DFT results

compound  space group  case  expt.  functional  remark  result
Nb4CN3  P3m1  P3m1 ordering, 25% unlike pairs  -  DFT-PBE  -  N(E) within ~0.4 eV of EF 0.417 states/eV per atom
MoV3O8  Cm  -  -  DFT-r2SCAN  -  N(E) within ~0.4 eV of EF 0.368 states/eV per atom
CaTi4Se8  R-3m  -  -  GFN1-xTB (tight binding)  doubtful: it relaxed to a cell whose proportions differ from the given one's by over 8%  N(E) within ~0.4 eV of EF 1.097 states/eV per atom
silver gallium telluride  Ama2  -  -  PBE+D4  -  N(E) within ~0.4 eV of EF 0.162 states/eV per atom
MgCo6P4  P-6m2  ε_[0001] = -1%, uniaxial  -  DFT-r2SCAN  -  N(E) within ~0.4 eV of EF 0.547 states/eV per atom; E_strain 0.718 meV atom⁻¹; uniaxial stress (tension positive) -2.322 GPa
In2Al4N5P  P3m1  +0.5% equibiaxial strain in (0001)  -  DFT-PBEsol  -  N(E) within ~0.4 eV of EF 0.043 states/eV per atom; E_strain 0.502 meV atom⁻¹; mean in-plane normal stress in the tension-positive convention 1.302 GPa
ordered ReSe1.25Te0.75  P3m1  -  -  DFT (LDA)  -  N(E) within ~0.4 eV of EF 0.824 states/eV per atom
PdAu4Cu3Sn4  C2/m  ε_[001] = -1.2%, uniaxial  -  r2SCAN+SOC  -  N(E) within ~0.4 eV of EF 0.318 states/eV per atom
Ta4CoNi3Si4  Pm  -  -  MS2  doubtful: the average over energy may be far from the value at the Fermi level itself, and can even change the other way  N(E) within ~0.4 eV of EF 0.534 states/eV per atom
dicalcium ruthenate  Cmce  -  Ca2RuO4 (Pbca): ordered moment = 1.3 μB (for Ru, by neutron diffraction, on a powder)  rSCAN  -  N(E) within ~0.4 eV of EF 0.226 states/eV per atom; spin polarisation of the electronic states near the Fermi level -79.07 %; largest local magnetic moment (spin contribution) 1.471 Bohr magnetons
ordered Ta0.5Nb0.5N  Amm2  Amm2 ordering, 58% unlike pairs  -  DFT-PBEsol  -  N(E) within ~0.4 eV of EF 0.095 states/eV per atom
W3Mo5N8  P-6m2  at 4 GPa  -  DFT-r2SCAN  -  N(E) within ~0.4 eV of EF 0.357 states/eV per atom